NbCd (space group Pmma) by PBEsol -> average volume per atom 18.4 Å³/atom
Ge3Hf3N8 (space group P-6) by PBEsol -> average volume per atom 14.5 Å³/atom
trigonal CaMg2Bi2 (space group P-3m1, #164), uniaxial [11-20] strain of -4.5% by SevenNet-0 (machine-learned potential) -> average volume per atom 30.6 Å³/atom; vs measured: unstrained CaMg2Bi2 (P-3m1): volume = 29.76 Å³/atom (diffraction)
hexagonal TaC (space group P-62m, #189) by PET-OMat-S (machine-learned potential) -> average volume per atom 12.3 Å³/atom; vs measured: TaC (Fm-3m): volume = 11.04 Å³/atom (diffraction)
AgCuSe (space group Cmcm) by r2SCAN -> average volume per atom 20.1 Å³/atom; vs measured: AgCuSe (Pmmn): volume = 17.57 Å³/atom (diffraction)
trigonal ZnSnN2 (space group P3m1, #156) by LDA -> average volume per atom 13.3 Å³/atom
rhombohedral SnSi4CGe4 (space group R3m, #160), at p = 1 GPa by PBEsol -> average volume per atom 20.0 Å³/atom
monoclinic Zr2GeSi3 (space group C2, #5) by PBEsol -> average volume per atom 16.6 Å³/atom
tetragonal Cu2InGaS4 (space group I-4, #82) by SevenNet-l3i5 (machine-learned potential) -> average volume per atom 20.4 Å³/atom
orthorhombic InGaAlN3 (space group Imm2, #44), (001) in-plane biaxial strain of +2.4% by PBE -> average volume per atom 13.0 Å³/atom
rhombohedral IrCo3Si4 (space group R3, #146) by LDA -> average volume per atom 11.1 Å³/atom
BiSb (space group P4/mmm) by r2SCAN+rVV10 -> average volume per atom 31.8 Å³/atom
delta-WN (space group P-6m2, #187) by PBEsol -> average volume per atom 10.0 Å³/atom; vs measured: volume = 10.23 Å³/atom (diffraction)
monoclinic Hf3Zr2C2N3 (space group Cm, #8) by PET-OMAD-S (machine-learned potential) -> average volume per atom 11.9 Å³/atom
In2PAs (space group F-43m), -2.4% biaxial strain in the (001) plane by PBEsol -> average volume per atom 26.0 Å³/atom
Li3AuO (space group Pm-3m) by PW91 -> average volume per atom 12.5 Å³/atom
1T-HfS2, (0001) in-plane biaxial strain of +1.6% by LDA -> average volume per atom 21.3 Å³/atom
CdHgTe2 (space group P3m1) by Stillinger-Weber (force field) -> average volume per atom 33.8 Å³/atom
Heusler Ru2TiSn (space group Fm-3m, #225) by MACE-MPA-0 (machine-learned potential) -> average volume per atom 15.3 Å³/atom
Co2Hg3Cd (space group Cmmm) by PBE -> average volume per atom 20.4 Å³/atom
cubic Al3GaAs4 (space group P-43m, #215), (111) in-plane biaxial strain of -0.75% by GFN1-xTB (tight binding) -> average volume per atom 22.0 Å³/atom
monoclinic ScIn2AlN4 (space group Cm, #8) by SevenNet-l3i5 (machine-learned potential) -> average volume per atom 14.2 Å³/atom
orthorhombic Fe2PO5 (space group Imma, #74) by PBEsol -> average volume per atom 11.1 Å³/atom; vs measured: Fe2PO5 (I41/amd): volume = 11.13 Å³/atom (17 K, diffraction)
monoclinic HfZrO4 (space group Pc, #7), (001) in-plane biaxial strain of +1.5% by PET-OMat-S+D3(BJ) (machine-learned potential) -> average volume per atom 11.8 Å³/atom
trigonal Ag2AuSn (space group P3m1, #156), at p = 8 GPa by PBEsol -> average volume per atom 17.6 Å³/atom
monoclinic Si11C (space group Pm, #6), (001) in-plane biaxial strain of +1% by Tersoff (force field) -> average volume per atom 18.2 Å³/atom
tetragonal SrLaFe2O6 (space group P4/mmm, #123), non-spin-polarized by PBEsol -> average volume per atom 10.7 Å³/atom
hexagonal PtSTe (space group P-6m2, #187) by PBE+D3(BJ) -> average volume per atom 20.5 Å³/atom
tetragonal CoNiIn5Sn (space group P4mm, #99), at p = 1.5 GPa by PBEsol -> average volume per atom 19.8 Å³/atom
Co3NiC2 (space group Pm) by SevenNet-0 (machine-learned potential) -> average volume per atom 9.3 Å³/atom
orthorhombic CaI2 (space group Pnnm, #58), uniaxial [010] strain of +1.6% by r2SCAN -> average volume per atom 41.9 Å³/atom
K2TeOF4 (space group Cmcm), at 10 GPa by r2SCAN -> average volume per atom 13.9 Å³/atom; vs measured: K2TeOF4 (Cmcm) at ambient pressure: volume = 17.95 Å³/atom (diffraction)